Simulation summary

[DFT (PBEsol)] Sc2InS (space group P63/mmc) (remark: without LO-TO splitting): top zone-centre optical mode = 366 cm-1
[WC] BaPdO3 (space group P63/mmc) (remark: without LO-TO splitting): top zone-centre optical mode = 597 cm-1
[PET-OMat-S (machine-learned potential)] CaNiSi3 (space group Cmmm) (remark: without LO-TO splitting): top zone-centre optical mode = 462 cm-1
[SevenNet-l3i5 (machine-learned potential)] TiCrC (space group R3m) (remark: without LO-TO splitting): top zone-centre optical mode = 800 cm-1
[rVV10] C6H16Cu2N2O12 (space group P-1), 0.5 GPa (remark: without LO-TO splitting): top zone-centre optical mode = 3397 cm-1
[PET-OMat-S (machine-learned potential)] ordered PbZn2S0.5Se2.5 (space group P3m1) (remark: without LO-TO splitting): top zone-centre optical mode = 210 cm-1
[rVV10] C10H18Br2N4S2Sn (space group P-1), 3 GPa (remark: doubtful: the cells may differ in a second way, such as a distortion that only some of them made, so their differences needn't come from the stated change; without LO-TO splitting): top zone-centre optical mode = 3294 cm-1
[PET-OMat-S (machine-learned potential)] Si2CP4 (space group Aea2) (remark: without LO-TO splitting): top zone-centre optical mode = 1286 cm-1
[PET-OMat-S (machine-learned potential)] Au15AgSn4 (space group P4/mmm) (remark: without LO-TO splitting): top zone-centre optical mode = 130 cm-1
[DFT (r2SCAN)] ZnSiO3 (space group Ibam), under uniaxial strain of -1% in the [001] direction (remark: without LO-TO splitting): top zone-centre optical mode = 1143 cm-1
[SevenNet-l3i5 (machine-learned potential)] CuGeO3 (space group R3c) (remark: without LO-TO splitting): top zone-centre optical mode = 616 cm-1; vs measured: CuGeO3 (orthorhombic, Pmma): highest zone-centre phonon = 880 cm⁻¹ (powder, 300 K, FT-Raman spectroscopy)
[HISS] V4Mn (space group I4/m) (remark: without LO-TO splitting): top zone-centre optical mode = 357 cm-1
[PET-OMat-S (machine-learned potential)] FeZnPb2O6 (space group R3) (remark: without LO-TO splitting): top zone-centre optical mode = 471 cm-1
[DFT (r2SCAN)] RbTiPO5 (space group Pna21), at 5 GPa (remark: without LO-TO splitting): top zone-centre optical mode = 1145 cm-1
[DFT (r2SCAN)] CeCo2Al3 (space group P6/mmm) (remark: doubtful; without LO-TO splitting): top zone-centre optical mode = 474 cm-1
[DFT (PBEsol)] CsRbBrI (space group P4/mmm), -3% uniaxial strain along [100], other dimensions held (remark: without LO-TO splitting): top zone-centre optical mode = 95 cm-1